Task: estimate the r²SCAN result for Cd1 Hg1 Mg1 Se3 in #156.
Answer: V/N 28 Å³/atom

Q: What does SevenNet-0 (machine-learned potential) give for In3Al2N2As3 in R3m (-1.2% biaxial strain in the (0001) plane)?
A: The V/N is 21 Å³/atom.

Task: estimate the r²SCAN result for Mg1 S4 Se2 Zn5 in #156 (at 3 GPa).
Answer: V/N 20 Å³/atom

Q: What does SevenNet-l3i5 (machine-learned potential) give for Co3 Ga1 in #221?
A: The V/N is 12 Å³/atom.

Task: estimate the LDA result for SiSe2 (silicon diselenide) in #164.
Answer: V/N 21 Å³/atom
Experimentally, SiSe2 (Ibam) has a volume of 28.28 Å³/atom (diffraction).

Q: What does HSE06+D3 give for F1 Ga1 S1 in #38 (remark: doubtful: two programs disagree under rev-vdW-DF2)?
A: The V/N is 21 Å³/atom.

Task: estimate the PET-OMAD-S (machine-learned potential) result for Ta4 V3 W1 in #123.
Answer: V/N 16 Å³/atom

Task: estimate the GGA-PBEsol result for RbAg3Cl6 in Cmmm.
Answer: V/N 25 Å³/atom

Q: What does CAM-B3LYP give for Mo15Sn2Se19 in R-3c (-3% biaxial strain in the (0001) plane)?
A: The V/N is 22 Å³/atom.

Q: What does PET-OMAD-S (machine-learned potential) give for As4 Ge1 Hg2 Si1 in #1?
A: The V/N is 25 Å³/atom.

Task: estimate the rev-vdW-DF2 result for BaZrP2 in R-3m.
Answer: V/N 25 Å³/atom

Q: What does PET-MAD-S 1.6 (machine-learned potential) give for Hf1 N1 Ti4 in #15 (+2.4% biaxial strain in the (010) plane)?
A: The V/N is 16 Å³/atom.